Simulation summary

Calculations on Li₄Mo₃O₈ in R3m with PBE yield a formation energy of -2.04 eV per atom.
Calculations on Li₃AuO₃ in P4₂/mnm with HSE06 yield a theoretical Eg^dir of 3.81 eV.
With PBEsol+DMFT at 600 K with a fixed double counting, paramagnetic, we obtain for FeZn₃ in Pm3̄m (double counting: fixed, kelvin: 600) a DMFT spectral gap in the paramagnetic state of 0.0 eV, an effective mass enhancement from dynamical mean-field theory of 4.6, a γ_DMFT per f.u. of 71.0 mJ/(mol K²), a largest long-time local moment (z component, paramagnetic DMFT) of 1.5 μ_B and a largest instantaneous local magnetic moment along one axis from DMFT of 2.02 μ_B.
Calculations on Ca₂Cu₃O₄Br₂ in I4/mmm with r2SCAN+rVV10 yield a density ρ of 4.53 g/cm3 and a cohesive energy Ec of 4.49 eV per atom.
With r2SCAN, we obtain for UPdSb in P6₃/mmc a volume of 23.7 Å³/atom.
With HSE06, we obtain for Ba₂CuZn₂As₃ in P6₃/mmc a theoretical Eg^dir of 0.49 eV, a density ρ of 5.82 g/cm3 and an energy relative to competing phases of 15 meV/atom.
Calculations on SiP in P6₃/mmc with r2SCAN+rVV10 yield a volume of 20.5 Å³/atom. In experiments on SiP (Cmc21), the volume is 20.64 Å³/atom (293 K, diffraction).
Calculations on orthorhombic LaFeO3 in Pnma with PBE yield a formation energy of -2.40 eV per atom. Experiment gives it a formation enthalpy of -1351 kJ/mol (compiled experimental thermochemistry).
With r2SCAN+U, we obtain for CuMnTeO6 in Pnn2 a largest atom-resolved magnetic moment of 2.66 μ_B, a magnetization of 0.24 T and an energy of the lowest non-ferromagnetic order relative to the ferromagnetic state of -41 meV per magnetic atom.
Calculations on YNi4Be4 in I4/mmm with r2SCAN yield a volume of 11.2 Å³/atom.
Calculations on Rb₃BAs₂ in C2/c with GW (G0W0@r2SCAN) yield a theoretical energy gap of 2.83 eV.
With PBE, we obtain for Pt₃Ga₇ in Im3̄m a density ρ of 10.12 g/cm3, an energy relative to competing phases of -13 meV/atom, a cohesive energy Ec of 4.03 eV per atom and an electronic DOS g(EF) of 0.25 per eV per atom.